DFT results

formula & symmetry & case & expt. & functional & result \\
\hline
hexagonal BaO (barium oxide) & P6$_{2}$22 & - & - & r2SCAN meta-GGA & volume 23 Å³ per atom \\
monoclinic SbO$_{2}$ (antimony tetroxide) & C2 & - & Sb2O4 (cervantite, Pna21): formation enthalpy -907.5 kJ/mol (298.15 K); SbO2 (Pna21): volume 12.81 Å³/atom (diffraction) & a learned potential, on a structure that the potential relaxed and DFT didn't & V$_{MLIP}$ (MLIP-relaxed geometry, not DFT-relaxed) 16.42 Å³ per atom; formation energy from a machine-learning potential on its own relaxed structure without DFT relaxation -1.406 eV atom⁻¹; ML-potential decomposition energy (negative if stable, structure relaxed by the potential and not by DFT) 194 meV per atom \\
YNi4PSe4 & C2/m & - & - & r²SCAN+rVV10 & E$_{f}$ -0.8 eV atom⁻¹ \\
orthorhombic Al1 Ge5 & Cmcm & spin-paired calculation & - & r2SCAN meta-GGA & volume 22 Å³ per atom \\
monoclinic Br6 Ga1 La1 & P2/c & spin-paired calculation & - & r²SCAN+rVV10 & E$_{f}$ -1.5 eV atom⁻¹ \\
monoclinic Fe1 Ge2 Ni2(100) & Cm & - & - & r2SCAN meta-GGA & surface energy γ 1.4 J/m² \\
FeRhSi & Pnma & - & - & r2SCAN meta-GGA & density 8.04 g/cm^3; energy relative to competing phases 102 meV per atom; atomisation energy per atom 5.42 eV atom⁻¹; total DOS at the Fermi energy 0.47 per eV per atom \\
monoclinic Ag1 K1 O2 Tm1 & P2/m & - & - & r2SCAN meta-GGA & E$_{f}$ -2.4 eV atom⁻¹ \\
orthorhombic Mn1 Pt1 S4 & Imma & - & - & r2SCAN meta-GGA & E$_{f}$ -0.6 eV atom⁻¹ \\
monoclinic Ge1 Sc1 Ta6 & Pm & - & - & r2SCAN meta-GGA & E$_{f}$ -0.2 eV atom⁻¹ \\
Mg3ZnO4 & P-6m2 & (0001) surface & - & r2SCAN meta-GGA & surface energy γ 0.8 J/m² \\
orthorhombic GaSe (gallium selenide) & Pmn2$_{1}$ & (110) surface plane & - & r²SCAN+rVV10 & surface energy γ 0.6 J/m² \\
NaScGeS4 & Pnma & - & - & HSE06 hybrid DFT & calculated E$_{g}$^dir 2.73 eV \\
orthorhombic Cu3 O4 Pd1 & Cmmm & - & - & r²SCAN+U & density 6.67 g/cm^3; energy relative to competing phases 10 meV per atom \\
Sr5GeAs2 & P-1 & - & - & HSE06 hybrid DFT & net magnetic moment μ 0.0 μB/atom \\
orthorhombic Fe$_{3}$O$_{4}$ (iron(II,III) oxide) & Imma & - & - & r²SCAN+U & E(trial's own order) − E(lowest order found, collinear or not) 2.0 meV per magnetic atom; noncollinear stabilization energy with the crystal structure held fixed 1.6 meV per magnetic atom; noncollinear stabilization energy relative to the most stable collinear configuration 2.0 meV per magnetic atom; E$_{FM}$ − E$_{min}$ (minimum over collinear and non-collinear orders) 180 meV per magnetic atom \\